First-principles data

- As₂SSe₂ (R3̄m, No. 166), at 4 GPa: LDA V/N 19.6 Å³/atom
- AgW (Pm3̄m, No. 221), at 12 GPa: PBEsol V/N 15.3 Å³/atom
- MnBPb (P2₁/m, No. 11), spins parallel: PBEsol V/N 15.4 Å³/atom
- Al₂CdB₆ (P6/mmm, No. 191): r2SCAN V/N 9.4 Å³/atom
- ε-Ti₂N, -1.2% biaxial strain in the (100) plane: rVV10 V/N 12.4 Å³/atom; vs experiment: unstrained Ti2N (P42/mnm): volume = 12.37 Å³/atom (diffraction)
- PbTiO3 (Amm2): r2SCAN V/N 12.6 Å³/atom; vs experiment: PbTiO3 (P4mm): volume = 12.67 Å³/atom (158 K, diffraction)
- PtRh₂Mg₆ (P3̄m1, No. 164), +2% biaxial strain in the (0001) plane: PBEsol V/N 17.0 Å³/atom
- C₃H₃IN₂O₃ (P2₁/m, No. 11): HSE06+D3 V/N 13.4 Å³/atom
- Pb₂Co₂Ti₃Zr (Pm, No. 6): r2SCAN+rVV10 V/N 18.2 Å³/atom
- Zn₂SrK₂Se₃S (P1, No. 1), P1 order with 44% unlike pairs: PBEsol (remark: doubtful: it relaxed to a cell whose proportions differ from the given one's by over 8%) V/N 27.0 Å³/atom
- HgTe (P6₃/mmc, No. 194): HISS (remark: doubtful: it relaxed to a cell whose proportions differ from the given one's by over 8%) V/N 35.9 Å³/atom; vs experiment: HgTe (F-43m): volume = 34.01 Å³/atom (diffraction)
- RuTiBaO₆ (P3̄1m, No. 162): SevenNet-0 (machine-learned potential) V/N 15.5 Å³/atom
- Hg₂Pb₃S₂Te₃ (Cm, No. 8): PBEsol V/N 28.4 Å³/atom
- CoPS (Pca2₁, No. 29): HSE06 V/N 13.0 Å³/atom
- WO₃ (P4̄2₁m, No. 113), +0.5% biaxial strain in the (110) plane: MACE-MPA-0 (machine-learned potential) V/N 14.5 Å³/atom; vs experiment: unstrained WO3 (P21/c): volume = 13.24 Å³/atom (diffraction)
- Mo₂CrVC₂N₂ (P3̄m1, No. 164): PBEsol V/N 9.1 Å³/atom